## InGaSe₂Te [R3m]
PBE+D3(BJ) results
volume: 24.6 Å³/atom

## S [P3₁21]
DFT (PBE) results
remark: doubtful: it relaxed to a cell whose proportions differ from the given one's by over 8%
volume: 28.3 Å³/atom
measured: S (Fddd): volume = 25.52 Å³/atom (diffraction)

## ordered Sn₀.₁Si₀.₄Ge₀.₅ [I4̄], under uniaxial strain of -0.5% in the [001] direction
DFT (PBEsol) results
volume: 22.6 Å³/atom

## CaMgF₄ [Cmc2₁]
PBE+D3 results
volume: 12.8 Å³/atom

## TlCu₃O₂ [R3̄m]
DFT (PBE) results
volume: 17.6 Å³/atom

## ordered Ge₀.₂₅Si₀.₇₅O₂ [P3], biaxial ε_∥ = +1.2%, (0001) plane
AM05 results
volume: 16.1 Å³/atom

## W₃CrO₁₂ [R3̄]
DFT (PBE) results
volume: 12.9 Å³/atom

## Ge₃C [P4̄m2], under uniaxial strain of +1% in the [100] direction
DFT (PBE) results
volume: 17.7 Å³/atom